DFT results

Hf₃ZrAl₁₂ in Amm2 by r2SCAN meta-GGA -> density 5.831 g/cm³, mean distance to the nearest neighbour 2.811 Å, lattice constant a 5.630 Å, lattice constant b 5.629 Å, lattice constant c 17.09 Å, mean distance from Zr to its 12 nearest neighbours 2.892 Å
chalcopyrite AgAlSe₂ by PET-OMAD-S (machine-learned potential) -> volume 24 Å³ per atom; vs measured: volume 23.83 Å³/atom (diffraction)
(100) Ca₄PSbO surface in I4mm, 9.1 Å film by DFT (PBEsol) -> mean distance to the nearest neighbour 2.527 Å, distance between the film's outermost nuclei 7.227 Å, shortest distance between two atoms 2.253 Å
C in Ia-3, Ga substituting for C, 1 in 32 by DFT-LDA (remark: doubtful: it includes the strain energy of another functional's geometry) -> substitution energy 6.8 eV